Computed values

Within PBE+U, the (110) surface of tetragonal zircon BiVO4 [I41/amd] (10.5 Å film) is found to have an electron affinity of 4.86 eV.
A v_{Al}^{0} center (site 2 of 4) in trigonal Ga4Al4P7As [P3m1] (calculated in a cell of 48 atoms) was studied in PBEsol+D3(BJ) (remark: doubtful), where its net spin moment of the cell equals 1 μB.
chalcopyrite CdSnP2 [I-42d] was studied in PBE (remark: doubtful: the gap is so narrow that the bands may be inverted), where its hole mass (harmonic mean over directions) equals 0.067 m_e.
Ti2CN [P4/mmm] was studied in PBE, where its density of states within about 0.2 eV of the Fermi level equals 0.310 states/eV per atom and its mean Fermi velocity equals 6.053 10⁵ m/s.
The (110) surface of rock-salt RbH [Fm-3m] (16.8 Å film) was studied in MACE-MPA-0+D3(BJ) (machine-learned potential), where its surface energy equals 0.39 J/m².
The (100) face of orthorhombic Ti2CoNiSi2 [Pmn21] (5.5 Å thick film) was studied in PBE, where its computed band gap equals 0.00 eV.
Within PBEsol, the (11-20) surface of CdGeN2 [P3m1] (9.8 Å film) is found to have a mean distance to the nearest neighbour of 1.910 Å, a distance between the film's outermost nuclei of 9.002 Å and a shortest distance between two atoms of 1.745 Å.
monoclinic Ta3Nb4VC2N6 [Cm] was studied in r2SCAN+SOC (remark: doubtful: it includes the strain energy of another functional's geometry), where its energy of mixing from Ta3Nb4VN8 and Ta3Nb4VC8 in the Cm structure equals -21.65 meV/atom.
A Hf_{Ti} center in hexagonal TiCrB4 [P6/mmm] (substitution level 1/4) was studied in r2SCAN, where its lattice constant a equals 3.039 Å, its lattice constant c equals 6.297 Å, its mean distance from the doped site to its 12 nearest neighbours equals 2.421 Å and its change in volume per atom equals 2.309 %.
Within PBEsol, the (11-20) surface of AlGaO3 [R3c] (7.3 Å film) is found to have a computed band gap of 2.27 eV. Measurements on AlGaO3 (alloy, R-3c) find a band gap of 6.45 eV (film, XPS energy-loss onset).
Within PBEsol, the (100) face of tetragonal Mn2Sb [P4/nmm] (7.7 Å thick film) (remark: not the ground state) is found to have a density of states within about 0.2 eV of the Fermi level of 0.927 states/eV per atom, a spin polarisation near the Fermi level of -12.03 % and a largest spin moment on one atom of 3.377 μB.
A Ga_{C} center in rhombohedral C [R-3m] (+0.5% (111) epitaxial strain, dopant fraction 1/32) was studied in PBEsol, where its lattice constant a equals 2.528 Å, its lattice constant c equals 6.298 Å, its mean distance from the doped site to its 4 nearest neighbours equals 1.803 Å and its change in volume per atom equals 2.291 %.
The (110) face of body-centered cubic W (13.4 Å thick film) was studied in PBEsol, where its density of states within about 0.2 eV of the Fermi level equals 0.620 states/eV per atom.
monoclinic HfTaTi2O8 [C2/m] was studied in r2SCAN, where its lattice constant a equals 9.418 Å, its lattice constant b equals 6.171 Å, its lattice constant c equals 4.703 Å, its density equals 7.086 g/cm³, its mean distance to the nearest neighbour equals 1.994 Å and its β of the conventional cell equals 90.64 °.
The (110) surface of anatase-type ZrO2 [I41/amd] (8.5 Å film) was studied in MACE-MPA-0 (machine-learned potential), where its surface energy equals 1.31 J/m². As measured, ZrO2 (monoclinic, P21/c) has a mean surface energy of 1.9 J/m² (surface enthalpy, derived from experimental data).
A Zn_{Ga} center in tetragonal Pt6GaBi [P4/mmm] (substitution level 1/4) was studied in MACE-MPA-0 (machine-learned potential), where its substitution energy equals 0.30 eV.
An atomically thin sheet of rhombohedral Cr2F3Cl3 [R3] (2-layer-thick film) was studied in rev-vdW-DF2 (remark: doubtful), where its ionization energy equals 5.71 eV.
The (11-20) face of rhombohedral SnGeTe2 [R3m] (10.7 Å thick film) was studied in PBEsol, where its electron affinity equals 4.21 eV.
A neutral N vacancy (site 6 of 8) in SiGe5N8 [Pm] (28-atom cell) was studied in PBEsol, where its mean outward shift of the defect site's first shell of neighbours equals 0.146 Å and its largest shift of a host atom equals 0.828 Å.
A v_{Zn}^{0} center (site 2 of 3) in monoclinic CdZn6O7 [C2/m] (pure-element reservoirs, 42-atom supercell) was studied in PBE, where its formation energy equals 3.73 eV.
Within PBE, tetragonal TiVMnCo [P4mm] is found to have a bulk modulus of 197 GPa.
Within PBE, orthorhombic CsKNO8Br [F222] (remark: doubtful: the average over energy may be far from the value at the Fermi level itself, and can even change the other way) is found to have a density of states within about 0.4 eV of the Fermi level of 0.635 states/eV per atom.
Within r2SCAN+rVV10, hexagonal ReRu3 [P63/mmc] is found to have a density of states within about 0.4 eV of the Fermi level of 0.674 states/eV per atom.
Within r2SCAN+SOC, the (101) face of tetragonal Th2Al [I4/mcm] (9.0 Å thick film) is found to have a density of states within about 0.2 eV of the Fermi level of 1.103 states/eV per atom.